RuRh$_{2}$In (Fm$\bar{3}$m) by MS-PBEl → magnetic moment 1.0 μB/atom
NbCoNiSi$_{2}$ (F222) by HISS → magnetic moment 0.4 μB/atom
rhombohedral BFO (R3c), ε_[0001] = -1.5%, uniaxial by HSE06 → magnetic moment 0.0 μB/atom [measured: BiFeO3 (perovskite): saturation moment per atom 0.01 μB (in a saturating field, 5 K, weak ferromagnetism of canted antiferromagnet, epitaxial film, SQUID magnetometry)]
Co$_{3}$Si (Fm$\bar{3}$m) by LDA → magnetic moment 0.9 μB/atom
Co$_{4}$Al$_{3}$Ge (Pmmm) by HSE06 → magnetic moment 0.3 μB/atom
MoMn$_{2}$Al (Fm$\bar{3}$m) by PBEsol → magnetic moment 0.3 μB/atom
Fe$_{2}$Ni$_{3}$ (I4/mmm) by BLYP → magnetic moment 1.4 μB/atom [measured: Fe0.4Ni0.6 (alloy, Fm-3m): saturation moment per atom 1.45 μB]
Fe$_{6}$CoNi$_{3}$ (Amm2) by LDA → magnetic moment 1.6 μB/atom
ErPdBi (F-43m) by LDA+U → magnetic moment 1.0 μB/atom
Cs$_{2}$KMoCl$_{6}$ (Fm$\bar{3}$m) by PBEsol → magnetic moment 0.3 μB/atom
Pb$_{2}$Fe$_{2}$OS$_{2}$F$_{2}$ (I4/mmm), (001) biaxial strain, ε$_{∥}$ = -3%, ε$_{⊥}$ = 0 by HSE06 → magnetic moment 0.9 μB/atom
NdHI$_{2}$ (P6$_{3}$/mmc) by HSE12s → magnetic moment 0.8 μB/atom
MnFe2Ni (I4/mmm), -1% biaxial strain in the (001) plane by LDA (remark: doubtful) → magnetic moment 0.4 μB/atom
KRbCrH$_{5}$ (Pmmm) by optPBE-vdW (remark: not the ground state) → magnetic moment 0.4 μB/atom
V4SeS7 (R3m) by vdW-DF2 → magnetic moment 0.3 μB/atom
CrCoSe$_{2}$ (P$\bar{3}$1m) by BLYP → magnetic moment 1.2 μB/atom
cubic perovskite BaFeO$_{3}$, (111) biaxial strain, ε$_{∥}$ = +2.4%, ε$_{⊥}$ = 0 by r2SCAN → magnetic moment 0.8 μB/atom [measured: unstrained BaFeO3 (cubic perovskite, Pm-3m): saturation moment per atom 0.7 μB (powder, in a saturating field, magnetisation)]
BaNi$_{3}$O$_{4}$ (Cmmm), constrained to the BaCu$_{3}$O$_{4}$ lattice by optB86b-vdW → magnetic moment 0.3 μB/atom
ZrVP (P-62m) by HSE06 → magnetic moment 0.5 μB/atom
NaFeI$_{4}$ (I$\bar{4}$) by rev-vdW-DF2 (remark: not the ground state) → magnetic moment 0.8 μB/atom
Co$_{2}$AuIn (P4/mmm) by r2SCAN+SOC → magnetic moment 0.7 μB/atom
VRuIrGa (F$\bar{4}$3m) by v2-sregTM → magnetic moment 0.3 μB/atom
CaNi$_{4}$O$_{8}$ (R$\bar{3}$m), ε_[0001] = -1.5%, uniaxial by LDA → magnetic moment 0.1 μB/atom
vanadium(III) oxide bromide (Pmmn) by optB88-vdW → magnetic moment 0.7 μB/atom